DFT results

1. K2HgO2 (space group No. 139): HSE06 hybrid DFT calculated smallest direct band-gap energy Eg,dir 3.69 eV
2. BaBe3Te4 (space group No. 40): HSE06 hybrid DFT calculated smallest direct band-gap energy Eg,dir 2.54 eV
3. Au3TeI (space group No. 160): HSE06 hybrid DFT calculated smallest direct band-gap energy Eg,dir 3.40 eV
4. SrCo2PtO6 (space group P312): r2SCAN+U calculated smallest direct band-gap energy Eg,dir 2.74 eV
5. RbK3Pt2C4 (space group P21/m): HSE06 hybrid DFT calculated smallest direct band-gap energy Eg,dir 1.69 eV
6. Er3Cu3Sb4 (space group No. 220): HSE06 hybrid DFT (remark: 4f levels left out) calculated smallest direct band-gap energy Eg,dir 0.71 eV
7. K2CaH4 (space group No. 139): HSE06 hybrid DFT calculated smallest direct band-gap energy Eg,dir 4.63 eV
8. aluminium phosphide (space group No. 61): r2SCANh calculated smallest direct band-gap energy Eg,dir 3.12 eV, mass density 2.25 g/cm3; vs experimental value: AlP (F-43m): smallest direct gap = 3.6 eV (298 K), density = 2.38 g/cm³ (298 K)
9. PbMg(CO3)2 (space group No. 148): r2SCANh calculated smallest direct band-gap energy Eg,dir 5.81 eV, calculated band gap with SOC 5.04 eV, mass density 5.05 g/cm3, E_hull (compound itself excluded from the hull) -2 meV per atom
10. EuSiF6 (space group No. 132): r2SCAN+rVV10 calculated smallest direct band-gap energy Eg,dir 1.65 eV
11. RbGaSe2 (space group C2/c): r2SCAN meta-GGA calculated smallest direct band-gap energy Eg,dir 2.33 eV
12. Co2MnSe4 (space group No. 227): r2SCAN+rVV10 calculated smallest direct band-gap energy Eg,dir 0.83 eV
13. ZnAlAsTe (space group No. 8): r2SCANh calculated smallest direct band-gap energy Eg,dir 2.38 eV, mass density 4.82 g/cm3
14. lutetium tantalate (space group No. 141): HSE06 hybrid DFT calculated smallest direct band-gap energy Eg,dir 5.89 eV
15. Sb2OS2 (space group P-1): HSE06 hybrid DFT calculated smallest direct band-gap energy Eg,dir 0.89 eV
16. half-Heusler ScNiSb: HSE06 hybrid DFT calculated smallest direct band-gap energy Eg,dir 1.57 eV
17. Sr2Co2O5 (space group No. 65): HSE06 hybrid DFT calculated smallest direct band-gap energy Eg,dir 2.84 eV, mass density 5.47 g/cm3
18. NaLiPb2F6 (space group No. 146): HSE06 hybrid DFT calculated smallest direct band-gap energy Eg,dir 5.78 eV
19. Ge(TeO3)2 (space group P21/c): HSE06 hybrid DFT calculated smallest direct band-gap energy Eg,dir 5.38 eV
20. ScAl2BC (space group No. 194): r2SCAN meta-GGA calculated smallest direct band-gap energy Eg,dir 1.26 eV
21. CuPN2 (space group No. 122): HSE06 hybrid DFT calculated smallest direct band-gap energy Eg,dir 3.66 eV
22. NbSbO4 (space group No. 9): HSE06 hybrid DFT calculated smallest direct band-gap energy Eg,dir 3.74 eV; vs experimental value: NbSbO4 (Pna21): band gap = 3.1 eV (powder, diffuse reflectance)
23. K4PbO4 (space group No. 114): HSE06 hybrid DFT calculated smallest direct band-gap energy Eg,dir 3.18 eV
24. Li2TiS3 (space group No. 71): HSE06 hybrid DFT calculated smallest direct band-gap energy Eg,dir 0.87 eV